First-principles data

We ran DFT (PBEsol) on MnFeGe4 in I422 (-1% biaxial strain in the (100) plane) and found that its lattice constant c is 4.854 Å, its density is 8.079 g/cm³, its mean distance to the nearest neighbour is 2.480 Å, its shortest distance from Ge to its first shell of neighbours is 2.507 Å, its longest distance from Ge to its first shell of neighbours is 3.133 Å and its strain normal to the (100) plane is 0.456 %.
When aluminum arsenide is calculated with TPSS, the Poisson's ratio (Hill average) is 0.257, the Vickers hardness (empirical estimate) is 6.174 GPa, the longitudinal speed of sound in a polycrystal is 5.863 km/s, the transverse speed of sound in a polycrystal is 3.352 km/s and the elastic Debye temperature is 388.5 K. As measured, it has a Poisson's ratio of 0.3 (zincblende), a microindentation hardness of 500 kgf/mm², or 4.9 GPa (sphalerite, 50 g load), a longitudinal speed of sound of 5.7 km/s (approximate, derived from GaAs/AlAs superlattice line frequencies with elastic model, along growth axis, Raman folded acoustic phonons) and a Debye temperature of 400 K (sphalerite).
When GeSi9 in I-4, tetragonal is calculated with DFT (PBEsol), the volume is 20.4 Å³/atom.
We ran LAK on θ-tantalum nitride in P-6m2, hexagonal (-3% equibiaxial strain in (0001)) and found that its volume is 10.5 Å³/atom. In experiments on unstrained TaN (P-6m2), the volume is 10.78 Å³/atom (diffraction).
We ran DFT (PBEsol) on Nb2Pd3Se8 in Pbam, orthorhombic (-1.2% uniaxial strain parallel to [100]) and found that its longest distance from Se to its first shell of neighbours is 2.608 Å.
We ran hybrid DFT (HSE06) on a 2D slab of TiSSe (constrained to the SnSSe lattice) and found that its calculated smallest direct gap is 1.121 eV.
We ran HSE06@PBE on Zr2AlKO6 in P4/mmm, tetragonal and found that its calculated smallest direct gap is 1.725 eV.
We ran SevenNet-l3i5 (machine-learned potential) on WTiN2 in P-6, hexagonal and found that its volume is 10.8 Å³/atom.